DFT results

With DFT (PBEsol), we obtain for BiNiSc [F-43m] (cell parameters taken from ScNiSb) a bulk modulus K of 134 GPa.
With PBEsol+D3(BJ), we obtain for AuCu3O8 [Amm2] a density of electronic states g(E) within roughly 0.4 eV on either side of the Fermi level of 0.524 states/eV per atom.
With PBE+D3(BJ), we obtain for P [Cmce] (remark: without LO-TO splitting) a highest optical phonon frequency at Γ of 462 cm⁻¹. Experimentally, it has a highest zone-centre phonon of 467 cm⁻¹ (orthorhombic A17 black phosphorus, Raman).
With SCAN, we obtain for Zr3VCN3 [Amm2] a calculated band gap of 0.00 eV.
Calculations on O2PbZn [P4/nmm] with rev-vdW-DF2 yield a ΔHf of -1.20 eV/atom.
Calculations on HfMoO4 [Cmmm] with DFT (PBEsol) yield a mass per unit volume of 7.908 g/cc, a ⟨dNN⟩ of 2.029 Å, a unit-cell edge length a of 6.668 Å, a b-axis length of 6.677 Å, a lattice parameter c of 3.192 Å and a ⟨dNN⟩ (Mo site, 6-fold coordination) of 2.025 Å.
Calculations on CoNiCu [P3m1] (-0.8% uniaxial strain along [11-20]) with EAM (force field) yield a volume per atom of 11.2 Å³/atom.
With DFT-LDA, we obtain for In3BN4 [P3m1] an electron effective mass m* of 0.07 m0.
Calculations on Au3Zn [Pm-3m] with revPBE yield a calculated band gap of 0.00 eV.
With r2SCAN meta-GGA, we obtain for AlInN2 [P3m1] a calculated minimum direct band gap of 1.016 eV. In experiments on Al0.5In0.5N (alloy, wurtzite, P63mc), the optical gap is 2.56 eV (film, sputtered on sapphire, degenerate n-type 10^20-10^21 cm-3, Burstein-Moss shifted).
Calculations on PdRh [P4/mmm] (uniaxial strain ε = -1.2% along [110]) with DFT (PBEsol) yield a volume per atom of 14.0 Å³/atom.
Calculations on B2 NiAl [Pm-3m] (+0.8% biaxial strain in the (110) plane) with PET-MAD-S 1.6 (machine-learned potential) (remark: without LO-TO splitting) yield a highest optical phonon frequency at Γ of 305 cm⁻¹.